Simulation summary

| Compound | Space group | Case | Method | Result | expt. |
|---|---|---|---|---|---|
| PbUO4 | Pbcm | - | r²SCAN | B0 86 GPa | - |
| wurtz-kesterite Li2ZnSnSe4 | - | - | r²SCAN | modulus of rigidity (G) 16 GPa; tensile modulus 42 GPa | - |
| PbCuAsO4 | P-1 | temperature: 600, bands: hse06, doping: 19 | Boltzmann transport at a constant relaxation time (r2SCAN's bands fitted to HSE06's, with spin-orbit coupling) | thermoelectric power from the band structure alone for 10¹⁹ electrons/cm³ at 600 K -379 μV/K; transport effective mass at an electron density of 10¹⁹ cm⁻³ and 600 K 0.90 mₑ; n-type complexity factor Nv*K* at 600 K and n = 10¹⁹ cm⁻³ 1.1; doping-optimized n-type power factor at 600 K for a 10 fs scattering time 17.1 μW/(cm K²); best-axis power factor S²σ at optimal electron doping at 600 K for a relaxation time of 10 fs 34.1 μW/(cm K²); best-to-worst-axis S²σ ratio at 600 K, at the electron concentration that maximises the best-axis S²σ 4.5 | - |
| Ca4GaSi3 | Pmm2 | - | r2SCAN+rVV10 | mean atomic volume 24 Å^3/atom | - |
| Cu2GaAlSe4 | I-4 | - | r²SCAN | formation enthalpy -0.7 eV atom⁻¹ | - |
| HgCd2S3 | Cmc2_1 | - | HSE06 | calculated minimum direct energy gap 1.58 eV | - |
| BaCuTeF | P4/nmm | - | HSE06 | calculated minimum direct energy gap 2.01 eV; calculated density 6.20 g/cm^3; ΔE vs. competing phases -24 meV per atom | band gap = 2.3 eV |
| AgMg2InSe4 | Pmn21 | temperature: 300 | HSE06 | largest principal value of the lattice thermal conductivity tensor at 300 K (HSE06, phonon BTE) 2.68 W/m·K; isotropic average of κl at 300 K in the absence of isotopic disorder (HSE06 Boltzmann transport calculation) 2.42 W/m·K; four-phonon scattering fraction for heat-carrying phonons at 300 K (BTE, HSE06) 22.0 %; phonon mean-free-path at a normalised accumulated thermal conductivity of 0.5 at 300 K (Peierls–Boltzmann equation, HSE06) 110.6 nm; κ_lat (a axis, 300 K, HSE06 BTE) 2.42 W/m·K; lattice thermal conductivity along the b axis at 300 K from the Boltzmann transport equation with HSE06 2.09 W/m·K | - |
| ErWC2 | Pnma | - | r²SCAN | formation enthalpy -0.4 eV atom⁻¹ | - |
| orthorhombic FeGaO3 | Pna21 | (010) surface | r2SCAN+U | ionization potential 6.8 eV | - |
| Co2V2O7 | P21/c | temperature: 300 | Boltzmann equation in PET-OMat, on a structure that the potential relaxed and DFT didn't | phonon ⟨Γ/ω⟩ at 300 K (MLIP, BTE) 2.30 %; off-diagonal fraction κOD/κL at 300 K (phonon Boltzmann transport, MLFF) 12.78 %; four-phonon scattering rate normalized to the total rate for heat-carrying phonons at 300 K (BTE with MLP force constants) 5.4 %; phonon mean free path at which the normalized cumulative κL reaches 0.5 (BTE with an MLFF, T = 300 K) 34.6 nm | - |
| Np2NiIr3 | R-3m | - | r²SCAN | B0 188 GPa | - |